First-principles data

According to B2GP-PLYP-D3(BJ)//ωB97X-D3(BJ), the process MnBr$_2$(g) + e⁻ → MnBr(g) + Br⁺(g) + 2e⁻ (remark: not checked against measurements) has a reaction threshold energy from thermochemistry at 0 K of 15.57 eV.
According to PBEsol, Li2RhGa (space group F-43m) has a unit-cell edge length a of 5.915 Å. In experiments on it, a = 6.032 Å.
At the r²SCAN+rVV10 level, a substitutional bromine impurity at the arsenic site in InAs (indium monoarsenide) shows a Q$_{Bader}$(Br), q = +2 of -0.61 e.
At the HSE06-D3(BJ)//r²SCAN+rVV10 level, the reaction O-[C4H12NSi]* + MoF6 → O-MoF5* + [C4H12NSi]F at a full inhibitor layer of bis(dimethylamino)dimethylsilane (bound by SiMe2(NMe2)2 + H* → SiC4H12N* + C2H7N; 1.8 per nm²) on amorphous Al$_2$O$_3$ with 7.2 OH/nm² (cell footprint 1.11 nm²) (remark: not checked against measurements; an unconfirmed saddle; one patch of a glass that a learned potential made; the slab has a lower form) shows a ΔE$_{TS}$ (vs. separated reactants) of -0.25 eV.
According to PBEsol + harmonic transition-state theory on rescaled r²SCAN geometries and vibrations, N migration by the interstitial mechanism in Al3Sc (space group Pm-3m) (under 1 bar of N2, as if the solution stayed dilute and no compound formed) (remark: not checked against measurements; beyond the dilute limit, so only a formal value) has a common logarithm of the permeability coefficient in atoms per metre per second at 100 °C of 12.8, a common logarithm of the permeability coefficient in atoms per metre per second at 400 °C of 15.0 and a common logarithm of the permeability coefficient in atoms per metre per second at 800 °C of 16.2.
At the ωB97M-V//ωB97X-D3(BJ) level, gaseous SiMeF (name: fluoro(methyl)silicon) shows an electron affinity E(optimized neutral) − E(optimized anion) of 0.26 eV.
At the LAK on r²SCAN geometries level, a Zn atom (bonded to 4 O at 1.95 to 1.99 Å) (the lower in coupling of 2 such) in amorphous InGaZnO_x (In/Ga/Zn molar ratio 1/1/4) (quenched, defect-free, sample ID 1) (remark: such values missed their lab check; a learned potential made the glass; the sign means little, as η is near 1) shows a ⁶⁷Zn quadrupole coupling C_Q (eQV_zz/h) of -5.2 MHz.
According to r²SCAN-D4/SMD//B3LYP-D4, the aqueous GeH$_2$(OH)-SiH$_3$ + OH⁻ reaction (Ge–Si cleavage, SiGe cluster model) (plus 3 explicit H2O, etchant conc. 1 M, proceeding associatively) (remark: this method missed its lab check) has a free energy of the pre-reaction complex with respect to the isolated reactants at 25 °C of 7.6 kJ mol⁻¹, a G$_{rel}$ of the Ge–O bond-forming, H-transfer transition state TS1 (25 °C, zero at separated reactants) of 32.8 kJ mol⁻¹, a ΔG for forming the first intermediate, an adduct, from the separate reactants at 25 °C of 29.5 kJ mol⁻¹, a ΔG of TS2 vs. separated reactants (Ge–Si cleavage, 25 °C) of 90.8 kJ mol⁻¹, a ΔG(IM2) relative to isolated reactants (bond cleaved, new group on central atom, T = 25 °C) of 70.8 kJ mol⁻¹ and a TS3 free energy referenced to the free reactants (H transfer, 25 °C) of 71.2 kJ mol⁻¹.
At the optB88-vdW//rev-vdW-DF2 level, the reaction SiF* → F* + Si* on Si-terminated PtSi(011) (axes b < a < c) (remark: the same calculation in rev-vdW-DF2 missed its lab check) shows an activation energy from the adsorbed reactant of 0.76 eV.
According to r²SCAN + spin-orbit coupling, hexagonal PtPb (at the r2SCAN equilibrium geometry) has a specific Sharvin conductance, (0001) plane of 0.540 ×10¹⁵ S/m², a specific Sharvin conductance, (10$\bar{1}$0) plane of 0.787 ×10¹⁵ S/m², a specific Sharvin conductance, (11$\bar{2}$0) plane of 0.782 ×10¹⁵ S/m² and a specific Sharvin conductance, (10$\bar{1}$1) plane of 0.705 ×10¹⁵ S/m².
At the r2SCAN level, Au substituting for Ta in amorphous TaC (average over sites) (remark: not checked against measurements; a learned potential made the glass) shows a substitution energy with bulk Au and bulk Ta as reference states of 3.36 eV.
At the ωB97M-V//ωB97X-D3(BJ) level, the post-reaction complex of the ligand exchange TaBr5 + AlCl3 → TaBr4Cl + AlBrCl2 in the gas phase (S = 0) (remark: not checked against measurements) shows a ΔH(298 K) relative to separated reactants of -99.8 kJ mol⁻¹.
According to r2SCAN, an oxygen vacancy neighboring a substitutional sulfur impurity at the oxygen site in quartz (silicon(IV) oxide) (space group P3$_2$21) (charge 0, atom: S with 2 Si at 2.09 to 2.10 Å, part of the defect) has a net Bader charge on S in the ground state of -1.38 e.
According to RPBE ΔSCF on r²SCAN+rVV10 geometries, a C atom (bonded to 2 O, and to Ru of the surface) of intact adsorbed CO2 on bare RuAl(110) (coverage 1.00 per nm²) (remark: its lab check passed, but had no case like this) has a C 1s core-level binding energy relative to E$_F$ (calibrated against one experimental peak) of 286.85 eV.
At the unimolecular rate theory on ωB97M-V//PBE0-D3(BJ) level, gaseous SiI3OH (at 10 Pa with 100 Pa N$_2$ as the bath gas) (remark: this method missed its lab check on main-group rates) shows a log10 of the total unimolecular decomposition rate constant in s⁻¹ at 100 °C, one-step channels of -19.3, a log10 of the total unimolecular decomposition rate constant in s⁻¹ at 200 °C, one-step channels of -12.4, a log10 of the total unimolecular decomposition rate constant in s⁻¹ at 300 °C, one-step channels of -7.9, a log10 of the total unimolecular decomposition rate constant in s⁻¹ at 400 °C, one-step channels of -4.8 and a T$_{dec}$ (total one-step unimolecular decomposition rate = 0.01 s⁻¹) of 525 °C.
According to r²SCAN+rVV10, the reaction ZrCl4* → Zr vacancy + ZrCl4(g) at a top Zr atom (originally bonded to already come out onto the surface, 6.4 Å from its site, and has 6 F) on fluorinated monoclinic ZrO2(-111), with 18.0 F per nm² (in a rebuilt form of the surface, 1.33 nm² cell) (remark: not checked against measurements; a state may be metastable; the surface has many rebuilt forms, and lower ones may exist; the surface is metastable, as it has a lower form) has an etch product desorption energy of 2.09 eV.
At the HSE06 on r²SCAN+rVV10 geometries level, a freestanding HfO$_2$ membrane with (110) faces and 6 cation layers, derived from the tetragonal P42/nmc polymorph (hkl in the 3.6 × 3.6 × 5.2 Å cell setting, O → 2 F substitution at a coverage of 2 per 26 Å² on each surface) (remark: this method missed its lab check; it may have no barrier to the lower form; only metastable; the k-mesh can miss a band edge) shows an ionisation energy from the bulk band edge (mean of both faces) of 9.09 eV.
According to r²SCAN+rVV10//rev-vdW-DF2, the reaction CH2NH* → CH2* + NH* on Mo/Si-terminated tetragonal MoSi2(110) (remark: the same calculation in rev-vdW-DF2 missed its lab check) has an activation energy from the adsorbed reactant of 1.59 eV and an energy of the activated complex relative to the reactant in the gas phase of -0.80 eV.
At the PBEsol + Landauer transport level, the Al-decorated (20$\bar{2}$1)[1$\bar{2}$10] symmetric tilt grain boundary in hcp Ru (taking the place of ruthenium atoms, 4.18 solute atoms per square nanometre) (remark: the same calculation in r2SCAN missed its lab check on pure metals' clean boundaries; may not be converged) shows an increase in resistance-area product over the clean boundary of 0.274 fΩ m², a specific resistance of 0.746 fΩ m², a mean electron reflectivity of 52.7 % and an area-normalised Landauer conductance, G/A of 0.7066 ×10¹⁵ S/m².
According to ωB97M-V//r²SCAN+rVV10, H$_2$O adsorbed at the a-Si$_3$N$_4$ surface with 4.3 nm⁻² NH$_2$ and 4.3 nm⁻² NH (adsorbed as the whole molecule, 0.86 per square nanometre) (remark: not checked against measurements; one small patch, and a learned potential made the glass; the surface is metastable, as it has a lower form) has an adsorbate binding energy E$_b$ (more negative = stronger binding) of -0.70 eV.
According to ωB97X-D3(BJ), gaseous Nb(NtBu)(NEt2)2 (name: (tert-butylimido)bis(diethylamido)niobium) has a Nb partial atomic charge (Hirshfeld) of 0.60 e, a net Hirshfeld charge on the t-butylimido ligand of -0.32 e, a least positive Hirshfeld charge on one diethylamido ligand of -0.16 e, a most positive Hirshfeld charge on one diethylamido ligand of -0.12 e, a Hirshfeld spin population on the Nb atom of 0.96 and a Hirshfeld spin population of the tert-butylimido group of 0.00.
At the r²SCAN ΔSCF on r²SCAN+rVV10 geometries level, a surface Al atom (bonded to 6 Al, and to Cl and Mo of the adsorbate; 0.3 Å above the adsorbate-free surface's top heavy atom) beside the adsorbed product of the step MoCl5 → MoCl4* + Cl* on bare (111)-oriented aluminum surface (θ = 0.91 nm⁻²) (remark: its lab check passed, but had no case like this; the product may have lower forms) shows an Al 2p3/2 core-level binding energy relative to E$_F$ (calibrated against one experimental peak) of 73.20 eV, a binding energy offset of the aluminum 2p3/2 photoemission peak from the substrate's own peak of 0.54 eV, an Al 2p3/2 BE shift from the substrate line (initial-state part only) of 0.50 eV and a final-state (screening) contribution to the Al 2p3/2 binding energy shift from the substrate line of 0.04 eV.
At the r²SCAN+rVV10 level, a parallel bilayer of WSi2N4 on MoSi2N4 with its upper layer shifted 5/6 of the cell's long diagonal from AbBcBbA AbBcBbA stacking (sites lettered from the bottom, anions in capitals, strained to a common lattice, AbBcBbA BcCaCcB is at 1/3) (remark: not checked against measurements) shows an energy relative to AbBcBbA BcCaCcB stacking of 37.91 meV per unit cell, a vertical separation between the closest atomic planes of neighboring layers of 3.253 Å and an out-of-plane potential difference (top minus bottom, in vacuum) of -24.6 mV.
At the r²SCAN+rVV10 level, a freestanding corundum-type Ga$_2$O$_3$ (α phase, R$\bar{3}$c) nanosheet with (01$\bar{1}$2) faces and a thickness of 8 cation layers (hkl in the 5.0 × 5.0 × 13.4 Å cell setting, 3 H$_2$O/27 Å² adsorbed on each face) (remark: not checked against measurements) shows an effective coordination number (ECN) in cation layer 1 from the surface, top and bottom averaged of 5.5, an effective coordination number (ECN) in cation layer 2 from the surface, top and bottom averaged of 5.7, an effective coordination number (ECN) in cation layer 3 from the surface, top and bottom averaged of 5.7 and an effective coordination number (ECN) in cation layer 4 from the surface, top and bottom averaged of 5.7.